PET-OMat-S (machine-learned potential) run on Sr4P2BrI (space group R-3m) (remark: without LO-TO splitting) finished: highest-frequency Γ mode without LO–TO splitting = 260 cm^-1
SevenNet-l3i5 (machine-learned potential) run on CaLaNi2Si4 (space group Amm2), +1% biaxial strain in the (100) plane finished: total energy per atom referenced to zero strain = 1.677 meV per atom, average in-plane stress (σ_xx + σ_yy)/2 (tensile > 0) = 1.508 GPa
MACE-MPA-0 (machine-learned potential) run on BaIn2Se4 (space group I422) finished: C44 = 11.40 GPa, max. Γ phonon freq. (computed cell) = 225.2 cm^-1, Poisson's ratio (Voigt–Reuss–Hill average) = 0.266, longitudinal wave velocity of the polycrystalline aggregate = 2.777 km s⁻¹, v_t (polycrystal) = 1.567 km s⁻¹, Debye temperature from elastic constants = 162.1 K
r²SCAN run on W2PtIr (space group Amm2) finished: e-ph coupling constant = 0.703, electron mean free path (EMFP) at 300 K = 2.923 nm
r²SCAN run on BaPtS (space group P6_3/mmc) finished: V/N = 23.7 Å^3/atom
HSE06 run on Cu3VSe3Te (space group R3m), on the lattice of Cu3NbSe3Te finished: calculated minimum vertical band gap = 1.886 eV
PBEsol run on K6B2SbAsP2 (space group P1) (remark: doubtful) finished: electron effective mass m* = 0.71 m₀
HSE06 run on SrYZn2Ga2 (space group P-3m1) finished: calculated E_g = 0.00 eV
vdW-DF-cx run on Ca2ScWS3O3 (space group P1) (remark: doubtful: it includes the strain energy of another functional's geometry) finished: formation energy from the elements = -2.19 eV/atom
PBEsol run on K2AgIrCl6 (space group P-3m1) finished: V/N = 27.0 Å^3/atom
r²SCAN run on AuNiP (space group P4/nmm) finished: V/N = 14.4 Å^3/atom
r²SCAN run on AgLa2Y (space group P4mm) finished: DOS within ~0.2 eV of E_F = 1.327 states/eV per atom, Fermi velocity averaged over the Fermi surface = 2.862 10⁵ m/s, direction-averaged Drude plasma frequency = 3.858 eV, ab-plane unscreened plasma frequency = 4.021 eV, Drude plasma energy ħω_p along the c axis = 3.510 eV, orientation-averaged ρλ product = 12.42 10⁻¹⁶ Ω m²
PET-OMat-S (machine-learned potential) run on TiRhPtAl (space group I-4m2) finished: C44 = 75.71 GPa, Poisson's ratio (Voigt–Reuss–Hill average) = 0.338, longitudinal wave velocity of the polycrystalline aggregate = 5.145 km s⁻¹, v_t (polycrystal) = 2.546 km s⁻¹, Debye temperature from elastic constants = 346.8 K
AM05 run on OsTlCl6 (space group R-3m) finished: net magnetic moment μ = 0.00 μ_B/atom
PET-OMat-S (machine-learned potential) run on Ti6AgSn (space group P-6m2) finished: min. optical phonon freq. at Γ (imag. as negative) = 112.5 cm^-1
SevenNet-l3i5 (machine-learned potential) run on NaInGeO4 (space group I-4) finished: formation energy from the elements = -1.61 eV/atom
vdW-DF-cx run on Li2MgZn (space group Fm-3m) finished: formation energy from the elements = -0.08 eV/atom
PBEsol run on Ba3CdO4 (space group Cmmm) finished: Debye temperature from elastic constants = 249.9 K
HSE06 run on AlB2P3 (space group P3m1) finished: V/N = 14.3 Å^3/atom
PBEsol run on SrAlGa4 (space group P6/mmm) finished: bulk modulus K = 55 GPa
TM run on Mg3GeTe4 (space group I-42m) finished: V/N = 34.1 Å^3/atom
r²SCAN run on InGe2Te3 (space group P-3m1) finished: calculated E_g = 0.00 eV
r²SCAN run on α-PbO2-type GeO2 (space group Pbcn), -0.75% biaxial strain in the (001) plane finished: total (electronic + ionic) dielectric constant = 12.6; vs expt.: unstrained GeO2 (P42/mnm): static permittivity = 14.5 (single crystal, in the basal plane, infrared reflectance)
r²SCAN run on VSiSb (space group P4/nmm) finished: DOS within ~0.2 eV of E_F = 0.201 states/eV per atom, direction-averaged Drude plasma frequency = 1.899 eV, ab-plane unscreened plasma frequency = 1.986 eV, Drude plasma energy ħω_p along the c axis = 1.711 eV, orientation-averaged ρλ product = 51.64 10⁻¹⁶ Ω m², product of resistivity and electron mean free path in the ab plane = 45.43 10⁻¹⁶ Ω m²
LDA run on WC-type molybdenum mononitride, +2.4% shear strain between [11-20] and [0001] finished: DOS within ~0.2 eV of E_F = 0.527 states/eV per atom, Fermi velocity averaged over the Fermi surface = 6.326 10⁵ m/s, total energy per atom referenced to zero strain = 2.207 meV per atom, shear stress component = 3.196 GPa
r²SCAN run on Ga2NSb (space group Pmc2_1), +2.4% uniaxial strain along [100], other dimensions held finished: DOS within ~0.2 eV of E_F = 0.157 states/eV per atom, total energy per atom referenced to zero strain = 4.321 meV per atom, uniaxial stress (+ tensile, − compressive) = 3.034 GPa
HSE06 run on ordered WSe1.5Te0.5 (space group P3m1) finished: calculated E_g = 1.32 eV
PBEsol run on BaAg2P2 (space group I4/mmm) finished: ρ = 6.771 g/cm^3, nearest-neighbor distance averaged over all atoms = 2.644 Å, unit-cell parameter a = 4.446 Å, unit-cell parameter c = 10.30 Å, average distance from the Ag site to its 4 nearest neighbors = 2.642 Å
HSE06 run on SrCaAuBi (space group F-43m) finished: calculated minimum vertical band gap = 0.418 eV
HSE06 run on niobium monoxide (NbO) (space group R-3m) finished: DOS within ~0.2 eV of E_F = 0.379 states/eV per atom, Fermi velocity averaged over the Fermi surface = 8.754 10⁵ m/s
PBEsol run on BeCd3S2Te2 (space group Fmm2) (remark: without LO-TO splitting) finished: highest-frequency Γ mode without LO–TO splitting = 493 cm^-1
PET-OMat-S (machine-learned potential) run on ordered Si0.5Ge0.5O2 (space group Cc), +1.6% biaxial strain in the (001) plane, other dimensions held finished: total energy per atom referenced to zero strain = 2.024 meV per atom, average in-plane stress (σ_xx + σ_yy)/2 (tensile > 0) = 1.227 GPa